PbGe₁₄Si (P3m1)
functional: PET-OMat-S (machine-learned potential)
cell volume per atom: 24.8 A^3/atom

VTaMoIr (F4̄3m)
functional: HSE06 hybrid DFT
elastic stiffness constant C44: 107.7 GPa
polycrystalline Poisson's ratio ν (Hill average): 0.310
speed of sound (longitudinal, polycrystalline): 5.523 km/s
aggregate shear-wave velocity V_S: 2.900 km/s
Debye temperature from elastic constants: 391.8 K

Cr₅Ir (P4/mmm)
functional: PET-OMat-S (machine-learned potential)
remark: without LO-TO splitting
top zone-centre optical mode: 313 cm⁻¹

BAl₂Sb₂As (P3m1)
functional: SevenNet-0 (machine-learned potential)
cell volume per atom: 23.6 A^3/atom

D024 TiPt₃ (P6₃/mmc), +1.5% isotropic strain within the (101̄0) plane
functional: mBEEF
mean density of states in a window of roughly ±0.4 eV centred on E_F: 0.511 states/eV per atom

TiRe₂S₄Se₂ (P3m1), pressure: 2 GPa
functional: vdW-DF3-opt2
mean density of states in a window of roughly ±0.2 eV centred on E_F: 0.629 states/eV per atom

MnFe₈Pt₃Pd₄ (P4mm)
functional: DFT (PBEsol)
lowest zone-center optical phonon frequency (negative if imaginary): 34.30 cm⁻¹

La₃TiO₄Cl₅ (Pnma), -2% isotropic strain within the (100) plane
functional: PET-OMat-S (machine-learned potential)
cell volume per atom: 19.4 A^3/atom

Ir₄CuZnGa₂ (P4/mmm)
functional: PET-MAD-S 1.6 (machine-learned potential)
remark: without LO-TO splitting
top zone-centre optical mode: 245 cm⁻¹

KRb₅Cu₂Br₄ (C2/m)
functional: HSE06 hybrid DFT
average distance from the Cu site to its 6 nearest neighbors: 3.551 Å

Ba4Sn3Ge9 (Cm), +0.8% uniaxial strain along [001]
functional: HSE03
calculated energy gap: 0.00 eV

VMnFeMg (F4̄3m)
functional: WC
remark: doubtful
magnetic moment: 0.49 μB per atom

CuPAsN (I212121)
functional: DFT (PBEsol)
cell volume per atom: 14.3 A^3/atom

scheelite-type CaMoO₄ (I4₁/a), -2% isotropic strain within the (001) plane
functional: DFT (PBEsol)
static dielectric constant ε_0: 11.7
experiment: unstrained CaMoO4 (scheelite, tetragonal, I41/a): static permittivity = 10.79 (ceramic, microwave dielectric measurement)

Ca₂Ni₃As (R3̄m)
functional: DFT-LDA
mean density of states in a window of roughly ±0.2 eV centred on E_F: 0.558 states/eV per atom

Ba2BiTaO6 (C2/m), -1.5% uniaxial strain along [010]
functional: HSE06 hybrid DFT
CBM effective mass: 0.48 mₑ

TiGeO₄ (I4̄), in the unit cell of SiGeO₄
functional: CAM-B3LYP
calculated direct gap E_g,dir: 9.602 eV
median energy of optical excitations: 13.48 eV

USn3 (P4/mmm)
functional: DFT (PBEsol)
mean density of states in a window of roughly ±0.4 eV centred on E_F: 1.616 states/eV per atom
maximum local spin moment: 1.850 Bohr magnetons

In₂PSb (P4̄m2), pressure: 1.5 GPa
functional: DFT (PBEsol)
cell volume per atom: 23.1 A^3/atom

CrV₂CN₂ (Fmmm), ε_biax = +1% in the (001) plane, all other strains zero
functional: r2SCAN meta-GGA
remark: doubtful
calculated energy gap: 0.00 eV

TaNb3Co2Si4 (C2)
functional: r2SCAN meta-GGA
formation energy per atom: -0.68 eV/atom

zinc-blende CdS (F4̄3m), [110]–[001] shear strain: +1.5%
functional: TASK
calculated direct gap E_g,dir: 2.572 eV
experiment: unstrained CdS (sphalerite, F-43m): band gap = 2.4 eV

Hf6CoGa2 (P-62m), at 12 GPa
functional: r2SCAN meta-GGA
mean density of states in a window of roughly ±0.2 eV centred on E_F: 0.957 states/eV per atom

Pt₈SeS₇ (P1), +1.6% strain along [010], no Poisson relaxation
functional: GFN1-xTB (tight binding)
calculated energy gap: 0.18 eV

K₂Ag₂CuPdS₄ (Cm)
functional: BEEF-vdW
remark: doubtful: the cell's symmetry or starting geometry may have kept it from a lower structure
mean density of states in a window of roughly ±0.2 eV centred on E_F: 0.290 states/eV per atom

CoPt₃Fe₄ (C2/m)
functional: r2SCAN meta-GGA
average distance from the Fe site to its 12 nearest neighbors: 2.670 Å

Ti₄InSnC₂ (P6̄m2)
functional: HSEsol
cell volume per atom: 14.4 A^3/atom

CS₂ (P4₂/mnm), pressure: 6 GPa
functional: HSE06+D3
remark: doubtful
directionally averaged hole effective mass (harmonic mean): 0.576 mₑ

Pt₄Ni (I4/mmm)
functional: DFT-LDA
mean density of states in a window of roughly ±0.2 eV centred on E_F: 1.718 states/eV per atom
maximum local spin moment: 0.355 Bohr magnetons

Al5As3Se3 (Pmm2), at 1.5 GPa
functional: DFT (PBEsol)
cell volume per atom: 23.2 A^3/atom

NbPd₃Au₅ (Imm2)
functional: MACE-MPA-0 (machine-learned potential)
formation energy per atom: -0.17 eV/atom

Ti₂Co₃Al (P4/mmm), -1.5% isotropic strain within the (001) plane
functional: DFT (PBEsol)
remark: doubtful
E_strained − E_unstrained: 5.180 meV/atom